| Formula | Symmetry | Theory | Volume per atom [Å3/atom] | measured |
|---|---|---|---|---|
| HfGe2 | Cmcm | GGA-PBE | 18 | volume 18.03 Å³/atom (diffraction) |
| 6H-CdI2 | P3m1 | PBEsol+D3(BJ) | 33 | CdI2 (R-3m): volume 35.47 Å³/atom (diffraction) |
| rock-salt ZrN | Fm-3m | r2SCAN meta-GGA | 12 | volume 11.99 Å³/atom (diffraction) |
| GaS | P6_3mc | PET-OMat-S+D3(BJ) (machine-learned potential) | 21 | GaS (P63/mmc): volume 21.57 Å³/atom (diffraction) |
| GaCaGeH | P3m1 | r2SCAN meta-GGA | 17 | volume 17.90 Å³/atom (diffraction) |
| ZnMg3Se3Te | P1 | DFT-LDA | 26 | - |
| CdSm | Pm-3m | SevenNet-l3i5 (machine-learned potential) | 28 | volume 26.81 Å³/atom (diffraction) |
| Mo2Ti | Fmmm | GGA-PBE | 16 | - |
| AlGa2P2As | P3m1 | MACE-MPA-0 (machine-learned potential) | 22 | - |
| ZnHg3Se2Te2 | Cm | GGA-PBEsol | 30 | - |
| SnRb2Br3Cl3 | Fmm2 | GGA-PBE | 34 | - |
| B2NAs | P3m1 | GFN1-xTB (tight binding) | 10 | - |
| alpha-quartz SiO2 | P3_221 | BKS (force field) | 13 | volume 13.03 Å³/atom (diffraction) |
| CoCdF4 | Cmmm | MACE-MPA-0 (machine-learned potential) | 14 | - |
| YLaGeI2 | R3m | PBE+D3(BJ) | 34 | - |
| SnMg2GeO6 | R3 | MACE-MPA-0 (machine-learned potential) | 11 | - |
| AgBF4 | Cmcm | PET-MAD-S 1.6+D3(BJ) (machine-learned potential) | 13 | AgBF4 (Pnma): volume 12.09 Å³/atom (diffraction) |
| NiIrSi2 | Pmc2_1 | PET-OMat-S (machine-learned potential) | 13 | - |
| WTaGe4 | Cmmm | MACE-MPA-0 (machine-learned potential) | 16 | - |
| NiCo2Fe | P4/mmm | SevenNet-l3i5 (machine-learned potential) | 10 | - |
| Ba6BiLiN2 | P-6m2 | SevenNet-0 (machine-learned potential) | 38 | - |
| YSi2TaO8 | I-4 | SevenNet-0 (machine-learned potential) | 10 | - |
| B33 NiZr | - | PW91 | 17 | volume 16.65 Å³/atom (diffraction) |
| PbAu2Ca2 | P4/mbm | DFT-LDA | 23 | volume 24.72 Å³/atom (293 K, diffraction) |
| ε-TiH2 | I4/mmm | PET-OMAD-S (machine-learned potential) | 7 | volume 7.25 Å³/atom (diffraction) |
| AlInAsSb | R3m | GGA-PBE | 30 | - |
| ordered Zr0.5Ti0.5Cl4 | P2 | SevenNet-0+D3(BJ) (machine-learned potential) | 26 | - |
| AlGa5P6 | Cm | GGA-PBE | 21 | - |
| Pd3Sb4 | C2/m | GGA-PBEsol | 21 | - |
| PtZrSi | F-43m | GGA-PBE | 19 | PtZrSi (Pnma): volume 16.17 Å³/atom (295 K, diffraction) |
| AlIn5As2P4 | Pmm2 | r2SCAN meta-GGA | 26 | - |
| AgInNa2H4O4 | I-42m | GGA-PBE | 13 | - |